Hf$_{2}$Ge (hafnium germanide), film, in (101) orientation,, slab thickness of about 8 Å
functional: DFT-PBEsol
work function: 3.64 eV

Mo2Pt4NiSi5 [Pm]
functional: LAK
density of states within about 0.4 eV of the Fermi level: 0.422 states/eV per atom

monoclinic Cu$_{2}$Ga$_{2}$InAlO$_{8}$ [Pm]
functional: DFT-PBE
density: 5.655 g/cm³
mean distance to the nearest neighbour: 1.950 Å
lattice constant a: 5.677 Å
lattice constant b: 3.243 Å
lattice constant c: 8.710 Å
β of the conventional cell: 100.9 °

orthorhombic ZrCs$_{2}$PAs(010) surface [Immm], 10.7 Å thick
functional: DFT (LDA)
density of states within about 0.2 eV of the Fermi level: 0.890 states/eV per atom

rhombohedral PtSnMoSe$_{6}$ (platinum tin molybdenum selenide) [R3], ultrathin sheet, 2-layer
functional: DFT (LDA)
remark: doubtful: the cells may differ in a second way, such as a distortion that only some of them made, so their differences needn't come from the stated change
ionization energy: 5.70 eV

rock-salt PbTe(001) surface [Fm-3m], 9.6 Å thick
functional: DFT-PBE
electron affinity: 3.68 eV
expt.: PbTe (cubic, Fm-3m): electron affinity 4.6 eV (298 K)

PtPdSi2 [Pmc21], (010) surface, 18.0 Å film
functional: PET-OMat-S (machine-learned potential)
surface energy: 1.77 J/m2

rhombohedral Bi$_{2}$Te$_{3}$ (bismuth telluride) [R-3m], ultrathin sheet, 1 layer thick
functional: r2SCAN+D3(BJ)
electron affinity: 4.22 eV
expt.: Bi2Te3 (R-3m): electron affinity 5.2 eV

tetragonal MgSnP$_{2}$ (magnesium tin phosphide) [I-42d], (110) surface plane, 4.2 Å thick
functional: DFT-PBE
mean distance to the nearest neighbour: 2.446 Å
distance between the film's outermost nuclei: 2.847 Å
shortest distance between two atoms: 2.417 Å

Nb$_{2}$PdSe$_{5}$S, ultrathin sheet
functional: DFT-PBE
formation energy: -0.73 eV/atom

β-GaS [P63/mmc], neutral S-on-Ga antisite, 32-atom cell
functional: r2SCAN+rVV10
theoretical widest gap near the Fermi level: 1.011 eV
theoretical gap between filled and empty levels: 0.471 eV
expt.: undoped GaS (2H beta layered hexagonal, P63/mmc): band gap 2.58 eV (300 K, optical absorption)

wurtzite ZnO(10-10) surface [P6$_{3}$mc], 8.4 Å thick
functional: DFT-PBEsol
electron affinity: 4.87 eV
expt.: electron affinity 4.6 eV ((10-10) face)

orthorhombic Ba$_{2}$CuH$_{6}$ (barium copper hydride) [Cmce], substitutional oxygen impurity at the hydrogen site ($\mathrm{O_{H}}$) (site 3 of 3), 4.17% O substitution
functional: RPBE
density of states within about 0.4 eV of the Fermi level: 0.171 states/eV per atom

trigonal GaInAsSb(11-20) surface [P3m1], 6.4 Å thick
functional: AM05
ionization energy: 4.76 eV

rhombohedral Li$_{5}$NCl$_{2}$(11-20) surface [R-3m], 7.2 Å thick
functional: DFT-PBEsol
surface energy: 0.50 J/m2

trigonal InAlN$_{2}$ (indium aluminum nitride) [P3m1]
functional: DFT-PBEsol
lattice constant a: 3.308 Å
lattice constant c: 5.446 Å
density: 5.464 g/cm³
mean distance to the nearest neighbour: 1.956 Å
shortest distance between two atoms: 1.871 Å